[r2SCAN] monoclinic tungsten chromium oxide (WCr₃O₈) (Pm, no. 6), biaxial ε∥ = -1.5%, (001) plane: mean density of states in a window of roughly ±0.4 eV centred on EF = 0.278 states/eV per atom, spin polarisation in the vicinity of the Fermi level = 76.82 %, maximum spin magnetic moment on a single atom = 2.213 Bohr magnetons
[PBE] orthorhombic Nb₂CN (Cmmm, no. 65), +2.25% [010]/[001] shear strain: mean density of states in a window of roughly ±0.4 eV centred on EF = 0.399 states/eV per atom
[PBE+D3(BJ)] monoclinic TiPt₃SSe₇ (Pm, no. 6) (remark: doubtful): mean density of states in a window of roughly ±0.4 eV centred on EF = 0.230 states/eV per atom
[TPSS] cubic MnTe (manganese monotelluride) (Fm-3m, no. 225), FM: mean density of states in a window of roughly ±0.4 eV centred on EF = 0.657 states/eV per atom, spin polarisation in the vicinity of the Fermi level = -30.30 %, maximum spin magnetic moment on a single atom = 3.985 Bohr magnetons; vs experiment: MnTe (P63/mmc): ordered moment 4.35 μB (single crystal, for Mn, single-crystal neutron diffraction at 90 K)
[PBEsol+D3(BJ)] BaSrAu10 (P6/mmm): mean density of states in a window of roughly ±0.4 eV centred on EF = 0.372 states/eV per atom
[PBE] Mo4AlSe8 (F-43m) (remark: doubtful): mean density of states in a window of roughly ±0.4 eV centred on EF = 0.373 states/eV per atom, spin polarisation in the vicinity of the Fermi level = -25.25 %
[PBE+D3(BJ)] monoclinic WZrS₂Te₂ (Pm, no. 6), lattice parameters set to WMoS₂Te₂ values: mean density of states in a window of roughly ±0.4 eV centred on EF = 0.327 states/eV per atom
[PBE] cubic aluminum oxide (Al₃O₄) (Fd-3m, no. 227) (remark: doubtful): mean density of states in a window of roughly ±0.4 eV centred on EF = 0.234 states/eV per atom